Computed values

* trigonal SrMg2P2 (P-3m1, No. 164): r²SCAN+rVV10 BTE-calculated LTC along the a axis at room temperature using r2SCAN 8.41 W m-1 K-1, r2SCAN lattice thermal conductivity κ_L in the b direction at room temperature from the phonon Boltzmann equation 8.41 W m-1 K-1, r2SCAN BTE lattice thermal conductivity along c at room temperature 6.77 W m-1 K-1, Λ at κ_cum/κ_L = 0.5 (r2SCAN phonon BTE, 300 K) 52.3 nm, κ_L (avg., isotopically pure, 300 K, r2SCAN-BTE) 7.97 W m-1 K-1, four-phonon (4ph) share of scattering among the phonons responsible for heat transport at room temperature from the Peierls–Boltzmann equation in r2SCAN 3.8 %
* tetragonal Rb4ZrTe4 (P4_2/nmc, No. 137): hybrid DFT (HSE06) magnetization M 0.00 μ_B/atom
* HfV2O6 (Pmn21): r²SCAN+U magnetization M 0.22 μ_B/atom
* Zr4TiN5 (I4/m): linear response in r²SCAN dimensionless e-ph coupling constant 0.98
* trigonal CaMgZnAs2 (P3m1, No. 156), temperature: 300: DFT (r2SCAN) r2SCAN BTE lattice thermal conductivity along c at room temperature 3.27 W m-1 K-1
* Cd3Se2S (Cmc21): r²SCAN+rVV10 magnetization M 0.00 μ_B/atom
* tetragonal LiPaPd6 (P4/mmm, No. 123): DFT (r2SCAN) resistivity–mean free path product 21.0 10⁻¹⁶ Ω m², (ρλ)_min (best transport axis) 20.0 10⁻¹⁶ Ω m², resistivity times electron mean free path along the axis where the product is largest 23.4 10⁻¹⁶ Ω m², majority-minus-minority spin polarisation of the current 0.00 %
* A15 Mo3Ge: DFT (r2SCAN) line resistivity at 8 nm linewidth and 300 K (square cross-section, r2SCAN with any spin-orbit coupling correction) 27.6 μΩ cm, Drude relaxation time at room temperature (r2SCAN, with any spin-orbit correction) 9.6 fs, electrical resistivity due to phonon scattering at 77 K in the Ziman approximation, using r2SCAN with any correction for spin-orbit interaction 1.72 μΩ cm, Drude plasma energy at the r2SCAN level, with any correction for the spin-orbit interaction 5.80 eV, temperature coefficient of the phonon-limited resistivity at room temperature (r2SCAN, with any spin-orbit correction) 0.379 % per K, r2SCAN electrical resistivity anisotropy ratio (max/min, including any SOC correction) 1.00
* hexagonal LuInO3 (P6_3cm, No. 185), (10-10) surface: r²SCAN+rVV10 surface formation energy 1.44 J/m^2
* chalcopyrite CuGaTe2 (I-42d): Boltzmann equation in the hybrid HSE06 proportion of lattice thermal conductivity due to interband phonon tunnelling at room temperature (Boltzmann transport, HSE06) 1.00 %, max/min LTC anisotropy at room temperature (DFT-HSE06 + BTE) 1.05, phonon thermal conductivity κ_ph in the direction where it is lowest, from the Boltzmann equation with HSE06 at room temperature 9.77 W m-1 K-1, HSE06-BTE average phonon linewidth normalized by frequency at room temperature 1.10 %, orientationally averaged κ_ph at room temperature from the BTE with HSE06 force constants 9.94 W m-1 K-1, directionally averaged HSE06 κ_L at room temperature with 20 nm grains 2.13 W m-1 K-1 [experiment: thermal conductivity 7.4 W/(m K) (300 K)]
* orthorhombic Ta3SiC (Cmcm, No. 63): r²SCAN, from the optical spectrum Drude plasma frequency 3.93 eV
* stillwellite-type barium borophosphate: DFT (r2SCAN) heat of formation -2.90 eV/atom